Simulation summary

[r²SCAN with HSE06 band edges] GeNb2O6 in #9, Nb-site Ti, 4a site at x = 0.16, y = 0.25, z = 0.38, growth conditions giving the lowest defect formation energy: formation energy with Fermi level at valence band top (charge 0) = 1.30 eV, formation energy with Fermi level at valence band top (charge -1) = 2.07 eV
[r²SCAN+SOC] Co6GaMn5 in #65: magnetic anisotropy constant = 0.062 MJ/m³, magnetic anisotropy energy = 0.0048 meV per magnetic atom, magnetic anisotropy field = 0.091 T, magnetic hardness parameter = 0.16, bound on the energy product = 116 kJ/m³
[vdW-DF2] alpha-germanium telluride in #160: bulk modulus = 21 GPa [experiment: bulk modulus 38.7 GPa (rhombohedral, ceramic, 300 K, derived from ultrasonic sound velocities)]
[r²SCAN] Al2CoY in #65 (remark: The state that began with all its spins parallel has lost its moments, and lies 66 meV per spin above this order in r2SCAN, which is far less than parallel spins do in the model. So its spins don't follow the model, and none of these values can be relied on): Neel temperature = 553 K, fastest magnon speed = 230 km/s
[r²SCAN+rVV10] BaGeIr in #129: energy above hull = 0.0 meV/atom, cohesive energy = 5.29 eV/atom, states at Fermi level = 0.49 per eV per atom, unenhanced Sommerfeld coefficient = 3.45 mJ/(mol K²), density = 7.91 g/cm³
[r²SCAN with HSE06 band edges] orthorhombic bismuth metasilicate in #36, Bi-site Pb, at the defect's most favorable μ limit: formation energy with Fermi level at valence band top (charge +1) = 0.17 eV
[r²SCAN] MoPt3 in #59: field gradient Vzz (Mo) = -0.65 ×10²¹ V/m², field gradient's asymmetry (Mo) = 0.46, quadrupole coupling size (Mo) = 0.344 MHz, highest NQR line (Mo) = 0.099 MHz
[r²SCAN+rVV10 with HSE06 band edges] chalcopyrite silver gallium telluride, Ga-site Mn (remark: further charges may be stable): transition level above valence band (0/-1) = 0.03 eV, transition level below conduction band (0/-1) = 1.21 eV
[r²SCAN] HoK3O8P2 in #11, T/K = 300: four phonon percent of heat carrying phonons scattering = 10
[r²SCAN] BIr2LaZn2 in #123: field gradient Vzz (Ir) = -18.6 ×10²¹ V/m², field gradient's asymmetry (Ir) = 0.54
[r²SCAN with HSE06 band edges] barium arsenate in #166, O self-interstitial, at the defect's most favorable μ limit (remark: further charges may be stable): formation energy with Fermi level at valence band top (charge +2) = 0.38 eV
[r²SCAN with HSE06 band edges] Bi7O18Ta3 in #1, Ta-site W, Wyckoff site 1a, x = 0.83, y = 0.65, z = 0.79: zero phonon line (hole capture at charge 0) = 2.81 eV, relaxation energy (hole capture at charge 0) = 0.77 eV, mean phonon energy (hole capture at charge 0) = 78 meV, lower bound on the Huang Rhys factor (hole capture at charge 0) = 9.8, classical barrier to nonradiative capture (hole capture at charge 0) = 1.36 eV, emission peak if radiative (hole capture at charge 0) = 2.04 eV
[r²SCAN0] FeB-type TiSi in Pnma: formation energy = -0.81 eV/atom [experiment: formation enthalpy -145 kJ/mol, or -0.752 eV/atom (direct reaction calorimetry)]
[r²SCAN] BaSrZn in I4mm: field gradient Vzz (Ba) = -2.77 ×10²¹ V/m², field gradient's asymmetry (Ba) = 0.00, quadrupole coupling size (Ba) = 15.8 MHz, highest NQR line (Ba) = 7.90 MHz, field gradient Vzz (Sr) = 1.76 ×10²¹ V/m², field gradient's asymmetry (Sr) = 0.00
[r²SCAN] Cu5S7Si2 in #9, neutral Si vacancy, 4a site (0.14, 0.17, 0.71), Si-rich conditions: unrelaxed formation energy = 4.33 eV
[r²SCAN] Y2AuAl2 in C2/m: field gradient Vzz (Au) = 18.2 ×10²¹ V/m², field gradient's asymmetry (Au) = 0.10, quadrupole coupling size (Au) = 241 MHz, highest NQR line (Au) = 121 MHz